When 2H-WSe₂ (-4.5% biaxial strain in the (0001) plane) is calculated with PBE+D3(BJ), the volume is 18 Å³ per atom. As measured, unstrained WSe2 (P63/mmc) has a volume of 20.15 Å³/atom (diffraction).
When CoPt₂Cu in P6̄m2 is calculated with r2SCAN, the theoretical band gap is 0.0 eV.
When a sheet of NbSSe is calculated with RPBE+SOC (remark: doubtful), the work function is 5.5 eV.
We ran PBEsol on Mg₃S₂Se in P3m1 (remark: doubtful: it includes the strain energy of another functional's geometry) and found that its formation energy is -1.3 eV per atom.
When LiGa₂ in Fm3̄m is calculated with r²SCAN+D3(BJ), the volume is 17 Å³ per atom.
We ran revTPSS on Cu₂InScO₄ in P2/m (on the lattice of Cu2InAlO4) and found that its electron effective mass is 0.63 electron masses.
We ran WC on B2 NiAl in Pm-3m and found that its density of states within about 0.2 eV of the Fermi level is 0.408 states/eV per atom and its mean Fermi velocity is 7.447 10⁵ m/s.
When SbB₅N₆ in Cm (on the lattice of AlB5N6) is calculated with LDA, the electron effective mass is 0.97 electron masses.
We ran HSE06 on a sheet of MoO3 (-0.8% biaxial strain in its plane) and found that its ionization energy is 9.5 eV.
We ran PBEsol on GaSb in P4/mmm (on the lattice of AlSb) and found that its density of states within about 0.2 eV of the Fermi level is 0.529 states/eV per atom and its mean Fermi velocity is 12.62 10⁵ m/s.
We ran MACE-MPA-0 (machine-learned potential) on ordered Ge₁.₅Si₁.₅N₄ in R3 (remark: without LO-TO splitting) and found that its highest zone-center phonon is 877 cm⁻¹.
When calcite CaCO₃ in R3̄c is calculated with PBEsol, the lowest optical phonon at the zone centre (negative if imaginary) is 98.33 cm⁻¹, the mean electronic relative permittivity is 2.794, the long-wavelength refractive index (mean over directions) is 1.671 and the birefringence (extraordinary less ordinary index) is -0.192. Measurements on CaCO3 (R-3c) find an electronic permittivity of 2.182 (calcite, along c, extrapolated from visible refractive index, refractive index dispersion), a refractive index of 1.6 (powder, chalk) and a size of the birefringence of 0.172 (calcite, at 589 nm).
When WMo3S6Se2 in Cm (at 4 GPa) is calculated with PET-OMAD-S+D3(BJ) (machine-learned potential), the volume is 16 Å³ per atom.
When high quartz (SiO₂) (+0.5% biaxial strain in the (0001) plane) is calculated with Tersoff (force field), the energy relative to the unstrained cell is 0.231 meV/atom and the mean in-plane stress, positive in tension is 0.518 GPa.
We ran PBE+D3(BJ) on Pt₃TeSe₅ in P3m1 and found that its lattice constant a is 3.824 Å, its lattice constant c is 14.54 Å, its density is 9.994 g/cm³ and its mean distance to the nearest neighbour is 2.554 Å.
When SbVCl₄I₄ in Pmmm is calculated with LDA, the volume is 28 Å³ per atom.